GFN1-xTB (tight binding) run on 3R-tungsten disulfide in R3m, +2.25% shear strain between [11-20] and [0001] (remark: doubtful: it relaxed to a cell whose proportions differ from the given one's by over 8%; without LO-TO splitting) finished: highest Γ-point phonon frequency = 445 1/cm [experiment: WS2 (P63/mmc): highest zone-centre phonon 438 cm⁻¹ (at 300 K, by infrared reflectance, on a pressed pellet)]
PBEsol run on K2SiP2 in Ibam finished: theoretical lowest direct bandgap = 1.683 eV
PET-OMat-S (machine-learned potential) run on B7AlN4P4 in P3m1 (remark: without LO-TO splitting) finished: highest Γ-point phonon frequency = 1073 1/cm
GLLB-SC run on Mg3ZnO4 in Pm-3m, -1.5% uniaxial strain along [111] finished: theoretical lowest direct bandgap = 5.350 eV
HSE06 run on Y4Ti4Ga3Ge in I4mm (remark: doubtful) finished: heat of formation = -0.60 eV/atom
Stillinger-Weber (force field) run on Cd2Zn2STe2Se in Pm (remark: without LO-TO splitting) finished: highest Γ-point phonon frequency = 400 1/cm
PBEsol+U run on GdIr2Ga2 in I4/mmm, -2% uniaxial strain along [001] finished: net magnetization = 1.44 Bohr magnetons per atom
PBEsol run on Mn6N in P-31m finished: lowest Γ-point phonon frequency excluding acoustic modes (imaginary reported as negative) = 189.2 1/cm
r2SCAN+SOC run on SrY2Ag2Au in I4mm finished: heat of formation = -0.51 eV/atom
HSE06 run on ScCo2Al in Fm-3m (remark: doubtful: the run may have ended in a false, metastable or unconverged electronic or spin state) finished: heat of formation = -0.39 eV/atom
r²SCAN run on Ti2CuAl in Pmmm finished: cell length a = 2.906 Å, b-axis lattice constant = 3.868 Å, lattice constant c = 5.337 Å, ρ_calc = 5.156 g/cm3, average nearest-neighbor distance ⟨d_NN⟩ = 2.637 Å
r2SCAN+D3(BJ) run on C5H3ClN2O2 in P1, at 4 GPa (remark: without LO-TO splitting) finished: highest Γ-point phonon frequency = 3256 1/cm
r²SCAN run on hexagonal lanthana, +0.75% uniaxial strain along [1-100] finished: lowest Γ-point phonon frequency excluding acoustic modes (imaginary reported as negative) = 101.9 1/cm, direction-averaged optical dielectric constant = 4.452, direction-averaged n(0) = 2.110 [experiment: unstrained La2O3 (P-3m1): electronic permittivity 4 (from refractive index squared), refractive index 2.03 (at 589 nm)]
PBEsol run on LaLiSTe in R-3m, +1.5% biaxial strain in the (10-10) plane, other dimensions held finished: lowest Γ-point phonon frequency excluding acoustic modes (imaginary reported as negative) = 51.29 1/cm
HSE06 run on AlNb2Mo3 in Cmmm finished: DOS within ~0.2 eV of E_F = 0.574 states/eV per atom
r2SCAN+D3(BJ) run on monoclinic nitrogen dioxide, at 4 GPa finished: V/N = 10.5 A^3/atom [experiment: NO2 (P21/c) at ambient pressure: volume 13.54 Å³/atom (228 K, diffraction)]
MACE-MPA-0 (machine-learned potential) run on Zn4Te3Se in Cm finished: Poisson's ratio (Voigt–Reuss–Hill average) = 0.238, aggregate compressional wave velocity V_P = 2.317 km s⁻¹, polycrystalline transverse sound velocity = 1.359 km s⁻¹, Θ_D (elastic) = 140.7 K
PET-MAD-S 1.6 (machine-learned potential) run on Ca4Po3Te in Pm-3m, +1.2% biaxial strain in the (001) plane finished: energy difference ΔE with respect to the unstrained lattice = 2.731 meV per atom, average in-plane stress (tensile positive) = 1.034 GPa
PBEsol run on ditantalum silicide in P-3m1, -3% biaxial strain in the (10-10) plane, other dimensions held finished: DOS within ~0.2 eV of E_F = 0.412 states/eV per atom, mean magnitude of the group velocity on the Fermi surface = 5.561 10⁵ m/s, energy difference ΔE with respect to the unstrained lattice = 43.21 meV per atom, average in-plane stress (tensile positive) = -14.53 GPa
SevenNet-0 (machine-learned potential) run on Ca2Pd4SiGeSb2 in Amm2 (remark: without LO-TO splitting) finished: highest Γ-point phonon frequency = 299 1/cm
r²SCAN run on primitive-mixed CuAu CZTS (remark: without LO-TO splitting) finished: highest Γ-point phonon frequency = 328 1/cm [experiment: Cu2ZnSnS4 (I-4): highest zone-centre phonon 352 cm⁻¹ (single crystal, polarised Raman scattering)]
PET-OMat-S (machine-learned potential) run on magnesium boron nitride in P63/mmc, -1.5% uniaxial strain along [1-100] finished: energy difference ΔE with respect to the unstrained lattice = 0.920 meV per atom, σ (uniaxial, tension positive) = -1.496 GPa
B1WC run on SrCa5Te6 in C2/m finished: theoretical lowest direct bandgap = 3.097 eV
PBEsol run on Cs2ZnF4 in I4/mmm (remark: doubtful: two programs disagree under PBEsol) finished: m_h* (harmonic average over directions) = 4.655 m0